First-principles data

Crystal  Symmetry  Method  Result  lab value
RuAl(100) covered by NiAl(110), coincidence cell 3  -  r2SCAN+rVV10  separation work 4.46 J m⁻²; shortest film–substrate distance 2.42 Å; contact potential difference V_CPD 0.311 eV  -
CrSi2  #139  r²SCAN  mean atomic volume 12 A^3/atom  CrSi2 (P6422): volume 12.02 Å³/atom (diffraction)